First-principles data

PET-MAD-S 1.6 (machine-learned potential) predicts that palladium molybdenum selenide (PdMoSe$_{4}$) in P2/m (remark: doubtful: it includes the strain energy of another functional's geometry) has a formation energy per atom of -0.31 eV per atom. DFT-PBEsol gives Mn2SSe in P-6m2 (at 10 GPa) (remark: doubtful) a DOS within ~0.2 eV of E$_{F}$ of 0.324 states/eV per atom. DFT-PBEsol gives IrNiGe in Amm2 a DOS within ~0.2 eV of E$_{F}$ of 0.652 states/eV per atom. DFT (LDA) gives Zn$_{6}$S$_{3}$SeTe$_{2}$ in P3m1 a volume of 21.6 Å3/atom. PET-OMat-S (machine-learned potential) predicts that Ca$_{3}$AsSb in Pm$\bar{3}$m (+1.2% uniaxial strain along [110]) has a lowest zone-centre optic mode frequency (negative when imaginary) of -59.78 cm-1. DFT-PBEsol predicts that CuPt-ordered In$_{0.5}$Ga$_{0.5}$P (+3% biaxial strain in the (0001) plane) (remark: without LO-TO splitting) has a highest-frequency Γ mode without LO–TO splitting of 343 cm-1. Experiment gives unstrained In0.5Ga0.5P (alloy, F-43m) a highest zone-centre phonon of 372 cm⁻¹ (infrared transmission). DFT-PBE predicts that Sc$_{2}$InB$_{2}$N$_{5}$ in R$\bar{3}$m has a direction-averaged hole mass m$_{h}$ (harmonic mean) of 0.606 m_0. GLLB-SC gives WMo3S6Se2 in Pm (+1% uniaxial strain along [010]) a direction-averaged hole mass m$_{h}$ (harmonic mean) of 0.801 m_0. DFT-r2SCAN predicts that a 2D form of BiSbSeTe$_{2}$ (remark: doubtful) has an electron affinity χ of 4.51 eV. DFT-r2SCAN gives copper scandium oxide (CuScO$_{2}$) in P4/mmm a DOS within ~0.2 eV of E$_{F}$ of 0.299 states/eV per atom and a ⟨v$_{F}$⟩ of 5.225 10⁵ m/s. DFT-PBEsol gives Ni$_{3}$Cu$_{3}$Al$_{2}$ intermetallic in P$\bar{4}$m2 (-1% biaxial strain in the (110) plane) an a-axis lattice constant of 3.651 Å, a unit cell dimension c of 6.750 Å, a density of 7.767 g/cc, a mean distance to the closest neighbouring atom of 2.469 Å, a shortest bond length from Ni to its first coordination sphere of 2.453 Å and a distance from Ni to its farthest first-shell neighbor of 2.605 Å. DFT-PBEsol predicts that Si$_{2}$GeO$_{6}$ in C2 (+2.4% biaxial strain in the (001) plane, other dimensions held) has an electron effective mass of 0.54 m_0. DFT-PBEsol gives ordered Hf$_{0.5}$Zr$_{0.5}$O$_{2}$ in P$\bar{4}$m2 an a-axis lattice constant of 3.569 Å, a unit cell dimension c of 5.154 Å, a density of 8.440 g/cc, a mean distance to the closest neighbouring atom of 2.067 Å and a minimum pair distance r$_{min}$ around Zr sites of 2.073 Å. DFT-PBEsol gives Sc2PBr in Fmmm (at 3 GPa) a volume of 19.2 Å3/atom. PET-OMat-S+D3(BJ) (machine-learned potential) gives InGa3Se4 in P3m1 (remark: without LO-TO splitting) a highest-frequency Γ mode without LO–TO splitting of 292 cm-1. MACE-MPA-0 (machine-learned potential) predicts that wurtzite BeO in P63mc (+1.6% biaxial strain in the (10-10) plane) has an energy relative to the unstrained structure of 4.481 meV/atom and an avg. in-plane stress (+ = tension) of 6.204 GPa. DFT-PBEsol predicts that Hf$_{3}$ZrCN$_{3}$ in I4mm has a DOS within ~0.2 eV of E$_{F}$ of 0.261 states/eV per atom. PBE+U gives Zn2V2Ta2O9 in P-3c1 a formation energy per atom of -2.61 eV per atom. DFT-r2SCAN predicts that rhombohedral TiBiFe₂O₆ in R3, no. 146 has a DOS within ~0.2 eV of E$_{F}$ of 0.702 states/eV per atom and a largest atomic spin magnetic moment of 3.789 μB. DFT-PBE predicts that Li$_{2}$PbSn intermetallic in P4/mmm (+3% uniaxial strain along [110], other dimensions held) (remark: doubtful) has an energy relative to the unstrained structure of 3.358 meV/atom. DFT-PBE predicts that rhodium zinc germanide (Rh$_{2}$ZnGe$_{3}$) in Fmm2 (on the lattice of Rh2CdGe3) has a mean distance to the closest neighbouring atom of 2.653 Å and a Zn-site bond length averaged over the 15 nearest neighbours of 3.086 Å. DFT-PBEsol predicts that InAl3N4 in Cm has a shortest bond length from N to its first coordination sphere of 1.860 Å and a distance from N to its farthest first-shell neighbor of 2.120 Å. DFT-PBE gives lithium tantalum niobium oxide (Li$_{2}$TaNbO$_{6}$) in C2 (+1% uniaxial strain along [010]) (remark: doubtful) an electron effective mass of 3.76 m_0. MACE-MPA-0 (machine-learned potential) predicts that ScIn2GaO6 in R3 (-1.5% biaxial strain in the (0001) plane) has a volume of 11.8 Å3/atom.